Compound  Symmetry  Method  Cell volume per atom [Å³/atom]  expt.
MnP-type NiSi  #62  DFT-HSE06  11.8  volume = 12.09 Å³/atom (diffraction)
Ba₂MnNiAs₂N  #1  MACE-MPA-0 (machine-learned potential)  21.6  -
VP  #109  r²SCAN+rVV10  13.1  VP (P63/mmc): volume = 13.62 Å³/atom (diffraction)
Zr₂TiGa₂  #127  PET-OMat-S (machine-learned potential)  19.1  -
Ba₂SiSe₄  #11  DFT-PBEsol  29.3  -
WCr  #129  SevenNet-0 (machine-learned potential)  14.0  -
B1 NaCl  -  PBEsol+D3(BJ)  20.7  volume = 22.19 Å³/atom (diffraction)
CoIr3Pt4Si4  I-42m  SevenNet-l3i5 (machine-learned potential)  14.5  -